DFT results

WC gives triclinic BaCuAgGeS3Se in P1 a calculated energy band gap of 0.80 eV.
r²SCAN gives orthorhombic Ag2O3 in Fdd2 an average volume per atom of 12.5 Å3/atom. Experimentally, Ag2O3 (Fdd2) has a volume of 12.36 Å³/atom (diffraction).
PBEsol predicts that Ca2CN2F2 in P-3m1 has a K0 of 80 GPa.
LDA predicts that Pb2O3 in P21/c (at 8 GPa) has a calculated direct gap Eg,dir of 1.079 eV.
DD-RSH-CAM predicts that rhombohedral LiYS2 in R3m has a calculated direct gap Eg,dir of 4.175 eV.
PET-MAD-S 1.6 (machine-learned potential) predicts that hexagonal Mo4MgGeC2 in P-6m2 has an average volume per atom of 13.9 Å3/atom.
rev-vdW-DF2 gives Ca2CuN2 in I4/mmm a density of states within about 0.2 eV of the Fermi energy of 0.678 states/eV per atom.
PBEsol gives Cd2MgSTe2 in I-4m2 a Debye temperature from elastic wave velocities of 178.7 K.
PBEsol gives hexagonal CaRhP in P6_3/mmc a minimum optical phonon frequency ω_min at the Γ point (imaginary modes negative) of 74.75 cm^-1.
PBEsol gives tetragonal Sr2MgMoO6 a calculated direct gap Eg,dir of 2.285 eV. As measured, it has a band gap of 2.7 eV (powder, diffuse reflectance).
PBEsol predicts that MgCdZn2Se3S in Cm has a K0 of 59 GPa.
PBEsol gives akimotoite (MgSiO3) in R-3 an average volume per atom of 8.8 Å3/atom. As measured, MgSiO3 (R-3) has a volume of 8.75 Å³/atom (diffraction).
GLLB-SC predicts that BaSrHf2O6 in R3 (+2.25% shear strain between [0001] and [11-20]) has a calculated direct gap Eg,dir of 8.160 eV.
r²SCAN gives rhombohedral Ba2BiTaO6 (under 10 GPa) a static dielectric constant κ of 47.9.
PBE0+SOC predicts that tetragonal HgPbS2 in P-4m2 (under 2 GPa) (remark: without LO-TO splitting) has a highest phonon wavenumber at q = 0 (without LO–TO splitting) of 273 cm^-1.
LDA predicts that SnPbSi2Se6 in P312 has a formation energy per atom of -0.38 eV per atom.
r²SCAN gives monoclinic Lu3Pd6Ag2Au in C2/m a density of states within about 0.4 eV of the Fermi energy of 0.302 states/eV per atom, a highest zone-center phonon frequency of the computed cell of 174.1 cm^-1 and a LuPd2Ag–LuPd2Au mixing energy (P4/mmm endmembers as reference) of -0.656 meV/atom.
PBEsol predicts that trigonal Na2CdSe2 in P3m1 (remark: without LO-TO splitting) has a highest phonon wavenumber at q = 0 (without LO–TO splitting) of 249 cm^-1.
WC gives monoclinic AgVF6 in C2/m (-1% uniaxial strain parallel to [010]) a calculated energy band gap of 1.02 eV.
LDA predicts that tetragonal Al6MoWCo4 in I4/mmm (at the lattice parameters of Ti6MoWCo4) has a magnetic moment per atom of 0.15 μB/atom.
optB88-vdW predicts that TaSe2 in R-3m (+3% biaxial strain in the (0001) plane) has a minimum optical phonon frequency ω_min at the Γ point (imaginary modes negative) of 128.9 cm^-1.
SevenNet-0 (machine-learned potential) predicts that tetragonal Co5Al4Si in P4/mmm (remark: without LO-TO splitting) has a highest phonon wavenumber at q = 0 (without LO–TO splitting) of 366 cm^-1.
CHGNet 0.3.0 (machine-learned potential) gives tetragonal HfS in I4_1md an average volume per atom of 17.3 Å3/atom.
r²SCAN predicts that monoclinic RbBe2F5 in C2 (remark: doubtful: two programs disagree under PBEsol) has a cell parameter along the c axis of 6.157 Å.